Computed values

Compound	Symmetry	Theory	Calculated E_gap [eV]	observed
Sr2EuTe3	P-3m1	HSE06 hybrid DFT	1.59	-
Ba2NbO4	#139	HSE06 hybrid DFT	0.00	-
As2Ba2Sn	#127	HSE06 hybrid DFT	0.00	-
AsBe2H2Na	#11	HSE06 hybrid DFT	3.42	-
ordered BeTe0.6Se0.4	#119	GW (G0W0 from r2SCAN)	3.29	-
La3NpRb3Se8	#166	HSE06 hybrid DFT	2.53	-
chalcopyrite silver aluminum selenide	-	HSE06 hybrid DFT	2.31	band gap = 2.55 eV
BrGaP	#166	HSE06 hybrid DFT	1.52	-